Simulation summary

Q: What does GAM give for Cs₄Tl₄Te₄SeS (space group No. 2)?
A: The average volume per atom is 48 Å³ per atom.

Q: What does vdW-DF-cx give for antiperovskite Sc3InN (space group Pm-3m) (+1% uniaxial strain along [001])?
A: The average volume per atom is 18 Å³ per atom.
Measurements on unstrained Sc3InN (Pm-3m) find a volume of 17.60 Å³/atom (diffraction).

Task: estimate the SG4 result for scandium sesquiselenide (Sc₂Se₃) (space group No. 70) ((001)-plane biaxial strain: +1%).
Answer: average volume per atom 23 Å³ per atom

Task: estimate the r2SCAN result for Co3Pt2Fe3 (space group R-3m).
Answer: average volume per atom 13 Å³ per atom